Calculated properties

formula & symmetry & case & theory & remark & result & observed \\
\hline
Nb2Ti3Mo4 & P-3m1 & - & GGA-PBEsol & - & heat of formation -0.11 eV atom⁻¹ & - \\
Y$_2$TaNbO$_8$ & Pnc2 & at 12 GPa & r²SCAN & - & atomic volume 12.1 A^3/atom & - \\
Ba$_2$IrO$_4$ & P2/m & - & SCAN+rVV10 & - & maximum local spin moment 0.573 μB & Ba2IrO4 (I4/mmm): ordered moment = 0.34 μB (for Ir, muon spin rotation) \\
NiIn$_5$ & Pmma & - & vdW-DF3-opt2 & - & average DOS within approximately ±0.4 eV of the Fermi level 0.429 states/eV per atom & - \\
indium arsenide & P6$_3$mc & on the lattice of InSb & PET-OMat-S+D3(BJ) (machine-learned potential) & - & lowest zone-center optical phonon frequency (negative if imaginary) 48.13 cm⁻¹ & - \\
MnFeCo3Pd3 & P4mm & on the lattice of MnFeCo3Ni3 & GGA-PBEsol & - & mean nearest-neighbor separation 2.374 Å; mean distance d$_{avg}$ of the 12 nearest atoms from the Pd site 2.521 Å & - \\
Ac2OH4 & R-3m & - & r²SCAN & - & electron band mass 1.24 m0 & - \\
Zr$_3$Pt$_4$Ge$_4$ & Immm & - & r²SCAN & - & atomic volume 17.2 A^3/atom & - \\
Mg$_4$ZnS$_5$ & R3m & - & PET-OMAD-S (machine-learned potential) & - & heat of formation -1.29 eV atom⁻¹ & - \\
CsKReBr6 & F-43m & - & GGA-PBEsol & not the ground state & total magnetic moment per atom 0.33 μ_B/atom & - \\
Zr$_2$Ti$_3$Cr & R-3m & - & PET-OMat-S (machine-learned potential) & - & elastic tensor component C$_{44}$ 11.94 GPa; Poisson's ratio (Hill) 0.407; longitudinal sound speed in the polycrystalline material 4.673 km/s; polycrystalline transverse sound velocity 1.852 km/s; Debye temperature Θ$_D$ from the average sound velocity 237.7 K & - \\
MnCo$_2$Tl$_3$ & P4/mmm & - & GGA-PBEsol & - & elastic tensor component C$_{13}$ 79.81 GPa; elastic tensor component C$_{33}$ 116.1 GPa; elastic tensor component C$_{44}$ 38.03 GPa; maximum local spin moment 3.486 μB; Poisson's ratio (Hill) 0.350; longitudinal sound speed in the polycrystalline material 3.200 km/s & - \\